| crystal | space group | case | expt. | method | remark | net spin moment [Bohr magnetons per atom] |
|---|---|---|---|---|---|---|
| cubic BaSrMgReO₆ | #216 | under uniaxial strain of -0.75% in the [001] direction | - | PW91 | - | 0.1 |
| orthorhombic Mn₂CoO₃ | #71 | -2.4% (001) biaxial strain | - | DFT (PBEsol) | - | 1.9 |
| NiZrNb2O8 | P2 | - | - | DFT (r2SCAN) | - | 0.2 |
| Cr2As | P4/nmm | +2% biaxial strain in the (001) plane, other dimensions held | - | DFT (LDA) | - | 0.0 |
| monoclinic MnFeB₈ | #10 | [100]–[010] shear strain: +2.25% | - | DFT (r2SCAN) | - | 0.1 |
| FePtPd6 | P4/mmm | on the lattice of FePtNi6 | - | DFT (PBEsol) | - | 0.5 |
| hexagonal VReSe₄ | #187 | - | - | DFT (LDA) | - | 0.0 |
| monoclinic Zr₄Co₂In₅ | #10 | - | - | DFT (PBE) | - | 0.0 |
| monoclinic Li₂MnFeO₄ | #3 | - | - | DFT (PBEsol) | - | 0.0 |
| monoclinic MnFe₂CoNi₈ | #12 | under uniaxial strain of +1% in the [100] direction | - | DFT (PBEsol) | - | 1.3 |
| RuNiCo2 | P4/mmm | - | - | revPBE | - | 0.9 |
| tetragonal CaNi₂O₄ | #88 | - | - | DFT (r2SCAN) | - | 0.3 |
| monoclinic Ba₂PbRuO₆ | #12 | - | - | DFT (PBEsol) | - | 0.1 |
| CoPd2Ni | P4/mmm | +1.5% biaxial strain in the (110) plane | - | DFT (PBE) | - | 0.8 |
| alpha-manganese(II) sulfide | #225 | - | - | DFT (LDA) | not the ground state | 2.1 |
| orthorhombic CoPt | #51 | - | CoPt (P4/mmm): net moment = 1.2 μB/atom | DFT (LDA) | - | 1.1 |
| tetragonal TiBiAl₂O₆ | #123 | - | - | DFT (LDA) | - | 0.1 |
| SmSbTe | P4/nmm | on the lattice of LaSbTe | - | DFT (PBE) | - | 1.8 |
| VSSe | - | isolated sheet, lattice parameters set to MoSSe values | - | hybrid DFT (HSE06) | - | 0.3 |
| tetragonal TiFe₂Co₂Ni₇ | #115 | - | - | DFT (PBEsol) | - | 0.9 |
| Tl2CrV3O8 | C2/m | - | - | DFT (r2SCAN) | - | 0.5 |
| Pb2TiMnO6 | Fm-3m | - | - | TPSS | not the ground state | 0.3 |
| tetragonal MnRuPt₃Ni₃ | #99 | +3% (001) biaxial strain | - | DFT (PBE) | - | 1.0 |
| rhombohedral Sc₂Fe₁₇C₃ | #166 | under uniaxial strain of +2.4% in the [0001] direction, other dimensions fixed | - | DFT (PBEsol) | - | 1.4 |
| VSnS₄ | - | isolated sheet | - | hybrid DFT (HSE06) | doubtful: the run may have ended in a false, metastable or unconverged electronic or spin state | 0.2 |
| hexagonal europium digermanide | #191 | +1% (0001) biaxial strain | - | DFT (LDA) | - | 2.3 |
| orthorhombic CrMnO₄ | #65 | P = 15 GPa | Mn0.5Cr0.5O2 (alloy, orthorhombically distorted rutile, CaCl2 type, Pnnm) at ambient pressure: saturation moment per atom = 0.107 μB | DFT (PBE) | - | 0.2 |
| orthorhombic TiHf₂NbO₈ | #35 | - | - | DFT (r2SCAN) | - | 0.1 |
| MnPtIn | P63/mmc | - | - | DFT (PBEsol) | - | 1.3 |
| tetragonal SrPbRu₂O₆ | #121 | - | - | optB88-vdW | - | 0.3 |
| trigonal PdFe₂ | #164 | - | - | DFT (r2SCAN) | - | 2.1 |
| TiReTe4 | P-6m2 | at 2 GPa | - | rev-vdW-DF2 | - | 0.0 |